* Mn₂PI in P6̄m2, hexagonal: WC (remark: not the ground state) electronic density of states near the Fermi level (within about 0.2 eV) 0.774 states/eV per atom, average Fermi velocity 2.805 10⁵ m/s, spin polarization around the Fermi energy -8.30 %, maximum site-projected spin moment 3.536 μB
* YLu2F9 in P-3m1, +3% uniaxial strain along [11-20]: DFT (PBEsol) (remark: doubtful) volume per atom 14.2 Å³ per atom
* GeAs₂S₂Te₂ in Imm2, orthorhombic: DFT (r2SCAN) formation enthalpy 0.05 eV per atom
* B2 FeCo in Pm-3m: DFT (PBE) calculated band gap 0.00 eV [measured: FeCo (phase not stated): band gap = 0 eV (metallic, no gap)]
* AgCu₂Sn in Pmn2₁, orthorhombic, -1% equibiaxial strain in (001): PET-OMAD-S (machine-learned potential) volume per atom 15.2 Å³ per atom
* WTaSe₂Te₂ in P6̄m2, hexagonal, +0.8% strain applied along the [11̄00] axis: rev-vdW-DF2 mean transverse strain ε_trans -0.177 %
* Hf₃TiSe₈ in Pmm2, orthorhombic: HSE06+D3(BJ) calculated lowest direct bandgap 1.296 eV
* In₃Al₂BP₆ in Cm, monoclinic: DFT (PBE) calculated lowest direct bandgap 0.616 eV
* Ga₃AlAs₄ in Amm2, orthorhombic, under an applied pressure of 8 GPa: GFN1-xTB (tight binding) (remark: without LO-TO splitting) maximum zone-center phonon frequency (no LO-TO splitting) 390 1/cm
* Pd₂NCl in P4̄m2, tetragonal: DFT (LDA) C44 3.41 GPa, Poisson's ratio (Hill) 0.434, longitudinal sound speed in the polycrystalline material 4.626 km s⁻¹, transverse acoustic velocity vT in polycrystalline form 1.577 km s⁻¹, Debye temperature ΘD from the average sound velocity 218.8 K
* AlYO₃ in P3m1, trigonal: MACE-MPA-0 (machine-learned potential) (remark: doubtful: it relaxed to a cell whose proportions differ from the given one's by over 8%) K0 83 GPa [measured: AlYO3 (Pnma): bulk modulus = 204 GPa (room-temperature measured value quoted from Poirier)]
* rock-salt InN in Fm-3m: RPBE isotropic shear modulus μ (Hill approximation) 89.98 GPa, Hill-averaged Young's modulus 224.7 GPa, C11 231.8 GPa, C12 107.3 GPa, C44 115.2 GPa, Poisson's ratio (Hill) 0.248